Computed values

At the DFT (PBE) level, a neutral missing antimony atom in A15 Ti3Sb (32 atoms/cell) (remark: doubtful: the average over energy may be far from the value at the Fermi level itself, and can even change the other way) shows a D(E) averaged from about 0.4 eV below to about 0.4 eV above E_F of 1.536 states/eV per atom.
According to DFT-LDA, a 2D slab of GeSb2STe3 (remark: doubtful) has a CBM depth below vacuum of 4.3 eV.
In experiments on Ga1.5Al0.5O3 (alloy, monoclinic beta, C2/m), the band gap is 5.15 eV (film, XPS energy loss onset). At the SCAN level, gallium-site tin (site 1 of 3) in ordered Ga1.5Al0.5O3 [Cm] (Sn doping level: 16.7%) shows a calculated widest gap in the density of states around E_F of 2.228 eV and a calculated HOMO-LUMO energy gap ΔE_HL of 0.000 eV.
At the DFT (PBE) level, a neutral missing niobium atom (site 1 of 2) in Nb3Hf5N8 [P2/m] (32-atom simulation cell, with respect to the elemental phases) shows a formation energy E_f of 0.5 eV.
According to DFT-LDA, the (100) face of Ni2LaGe2 [I4/mmm] (film thickness 4.2 Å) has a D(E) averaged from about 0.2 eV below to about 0.2 eV above E_F of 0.898 states/eV per atom.
According to DFT (PBEsol), a slab model of the (110) surface of NiBe (around 11 angstroms thick, outermost beryllium swapped out for zinc) has an E_vac − E_F of 4.6 eV.
According to PET-MAD-S 1.6+D3(BJ) (machine-learned potential), SrCa2F6 [Immm] has a softest optical mode frequency at q = 0 (negative if unstable) of 133.0 1/cm.
At the DFT (PBEsol) level, the (001) face of C54 TiSi2 [Fddd] (film thickness 10.7 Å) (remark: doubtful: it includes the strain energy of another functional's geometry) shows a surface energy σ of 2.2 J/m2.
According to LAK, a 2D slab of GaInSTe (remark: doubtful) has a CBM depth below vacuum of 3.1 eV.
According to DFT (PBEsol), Be2YTaSi2 [P-3m1] has a D(E) averaged from about 0.2 eV below to about 0.2 eV above E_F of 0.185 states/eV per atom.
At the DFT (PBEsol) level, the (010) face of ordered Sn0.5Si0.5O2 [Pc] (film thickness 5.3 Å) shows a CBM depth below vacuum of 5.6 eV.
According to RPBE, the (110) surface of cubic BAs [F-43m] (8.5 Å film) has an ionization potential (IP) of 5.1 eV.
At the PBE+D3(BJ) level, arsenic-site germanium (site 1 of 2) in ordered AlP0.6As0.4 [R3m] (1 out of 8) (remark: doubtful: the moment doesn't fit the electron count, so bands are partly filled on this k-mesh) shows a total spin magnetic moment of the cell of 0.556 μB and a maximum local spin moment of 0.242 μB.
At the DFT-LDA level, the (11-20) surface of Zn3SSe2 [P3m1] (8.0 Å film) shows an ionization potential (IP) of 6.1 eV.
According to DFT (PBEsol), the (001) face of ordered Hf0.5Zr0.5O2 [P-421m] (film thickness 12.9 Å) has an ionization potential (IP) of 5.8 eV.
According to DFT (PBEsol), a neutral missing phosphorus atom in AlInAsP [Pmm2] (32 atoms/cell) has a calculated widest gap in the density of states around E_F of 0.660 eV and a calculated HOMO-LUMO energy gap ΔE_HL of 0.000 eV.
According to HSE06@PBE, the (010) surface of Li2TaNbO6 [Amm2] (13.3 Å film) has a CBM depth below vacuum of 3.5 eV.
At the DFT (PBEsol) level, a neutral Cu-on-Rh antisite (site 2 of 2) in CuRh2N2Cl2 [R3m] (28-atom cell, from the pure elements) shows a formation energy E_f of 0.7 eV.
At the rev-vdW-DF2 level, a neutral molybdenum-on-sulfur antisite defect (site 4 of 4) in MoWNb2S8 [Pmm2] (24-atom simulation cell, with respect to the elemental phases) shows a formation energy E_f of 3.8 eV.
According to SevenNet-l3i5 (machine-learned potential), NaCl-type BaO has an average volume per atom of 22 Å³ per atom.
According to WC, Ge substituting for P in a sheet of P (1 in 32) has an ionization potential (IP) of 5.5 eV.
According to DFT (PBEsol), the (110) surface of NbZrCN [P4/mmm] (4.5 Å film) has a D(E) averaged from about 0.2 eV below to about 0.2 eV above E_F of 0.435 states/eV per atom.
According to DFT (PBEsol), the (10-10) face of AgLi [P63/mmc] (film thickness 5.1 Å) has an E_vac − E_F of 3.4 eV.
According to r2SCAN meta-GGA, MoSi3C4 [P3m1] has a unit-cell parameter a of 3.095 Å and a lattice parameter c of 10.59 Å.